Computed values

Cr2GaB in P63/mmc was studied in DFT (PBEsol), where its heat of formation equals -0.12 eV/atom.
When unstrained CuGaSe2 (chalcopyrite, I-42d) is measured, the band gap is 1.67 eV. chalcopyrite CuGaSe2 (-1.6% uniaxial strain along [100]) was studied in TASK, where its calculated bandgap energy equals 1.03 eV.
Within GFN1-xTB (tight binding), AgI3 in R-3m (remark: without LO-TO splitting) is found to have an ω_max(Γ) of 192 cm⁻¹.
Sr2CdH6 in Fm-3m was studied in PET-OMAD-S (machine-learned potential), where its lowest ω_opt(Γ) (< 0 if imaginary) equals -129.1 cm⁻¹.
Within hybrid DFT (HSE06), MgHg4Te5 in R3m is found to have a volume per atom of 35.0 Å3/atom.
Within DFT (PBEsol), K3Li3P2 in R-3m is found to have a lowest ω_opt(Γ) (< 0 if imaginary) of 66.18 cm⁻¹, an average high-frequency dielectric constant of 5.821 and a polarization-averaged long-wavelength refractive index of 2.413.
Within PET-MAD-S 1.6 (machine-learned potential), ScPt3Al2 in P4/mmm is found to have a volume per atom of 15.5 Å3/atom.
Within PET-OMat-S (machine-learned potential), Mn3Co4Ge in I4/mmm is found to have a lowest ω_opt(Γ) (< 0 if imaginary) of 164.5 cm⁻¹.
ScInCO in R-3m was studied in MS0 (remark: doubtful: the gap is so narrow that the bands may be inverted), where its mh* (harmonic average over directions) equals 0.271 m0.
Within rVV10, CdCN2 in C2/m is found to have a maximum zone-centre vibrational frequency of the computational cell of 1966 cm⁻¹.
Ca6Se3O2 in C2/m (-1% biaxial strain in the (001) plane) was studied in DFT (r2SCAN) (remark: without LO-TO splitting), where its ω_max(Γ) equals 317 cm⁻¹.
Within MS-PBEl, PdNi2Ga in P4/mmm (+0.8% biaxial strain in the (110) plane) is found to have an average DOS within approximately ±0.2 eV of the Fermi level of 0.516 states/eV per atom, a Fermi-surface average of vF of 3.246 10⁵ m/s, a spin polarization around the Fermi energy of -59.82 %, a maximum atom-resolved spin moment of 0.505 μ_B, a strain energy Es of 1.421 meV/atom and a mean in-plane stress (negative in compression) of 2.565 GPa.
V6CN2 in P-31m was studied in DFT-LDA, where its volume per atom equals 10.2 Å3/atom.
BaSnN2 in I-42d was studied in SOGGA, where its average electron effective mass equals 0.28 m0.
Within PET-MAD-S 1.6+D3(BJ) (machine-learned potential), Sb4S3SeTe2 in R3m (remark: without LO-TO splitting) is found to have an ω_max(Γ) of 264 cm⁻¹.
In the lab, unstrained In2O3 (R-3c) shows a volume of 12.61 Å³/atom (diffraction). In2O3 in Pbcn (+3% biaxial strain in the (010) plane) was studied in PET-OMat-S (machine-learned potential), where its volume per atom equals 13.3 Å3/atom.
Ca3S2Te in P-3m1 (-1.5% biaxial strain in the (0001) plane) was studied in DD-r2SCANH, where its calculated bandgap energy equals 2.35 eV.
Within DFT-LDA, Cs3Br2I in P-3m1 is found to have a calculated bandgap energy of 3.57 eV.
CdZn3S3Se in R3m (+3% shear strain between [0001] and [11-20]) was studied in PET-MAD-S 1.6 (machine-learned potential), where its strain energy Es equals 1.205 meV/atom and its tangential stress equals 0.622 GPa.
Within DFT (PBEsol), InGaAsP in P-4m2 (+1.5% uniaxial strain along [001]) is found to have a strain energy Es of 1.160 meV/atom and a uniaxial tensile stress (negative in compression) of 1.052 GPa.
ZnSnBi2 in R3m was studied in hybrid DFT (HSE06), where its average DOS within approximately ±0.2 eV of the Fermi level equals 0.095 states/eV per atom.
GeAs2Te4 in R-3m was studied in optB88-vdW, where its volume per atom equals 29.6 Å3/atom.
K2TlInCl8 in I-4 (at 2 GPa) was studied in hybrid DFT (HSE06), where its calculated bandgap energy equals 3.99 eV.
Within PET-OMat-S (machine-learned potential), TiAl3 in Pmmm is found to have a volume per atom of 16.3 Å3/atom.
Ca2HgSSe2 in Cmc21 was studied in PET-MAD-S 1.6 (machine-learned potential), where its heat of formation equals -1.50 eV/atom.
CdHfN2 in R-3m was studied in DFT (r2SCAN), where its volume per atom equals 12.7 Å3/atom.
Hf2PdSi2 in Immm was studied in vdW-DF2, where its lowest ω_opt(Γ) (< 0 if imaginary) equals 97.97 cm⁻¹.
Within r2SCAN+rVV10, HfTiSe2Te2 in P3m1 (-2% biaxial strain in the (0001) plane) is found to have a volume per atom of 25.8 Å3/atom.
SnGe3Se2Te2 in R3m was studied in r2SCAN+rVV10, where its mh* (harmonic average over directions) equals 0.179 m0.
CoIn2 in I4/mcm was studied in DFT (PBEsol), where its bulk modulus B equals 54 GPa.
Within DD-RSH-CAM, NaN3 in I4/mcm is found to have a calculated lowest direct band-gap energy E_dir of 7.073 eV.
Within vdW-DF2, Sr2PdAl in R3m is found to have an average DOS within approximately ±0.2 eV of the Fermi level of 0.835 states/eV per atom and a Fermi-surface average of vF of 3.931 10⁵ m/s.